DFT results

Q: What does PET-OMat-S (machine-learned potential) give for C14 ErMg$_{2}$?
A: The V/N is 25.4 Å³ per atom.
In the lab, it shows a volume of 25.20 Å³/atom (diffraction).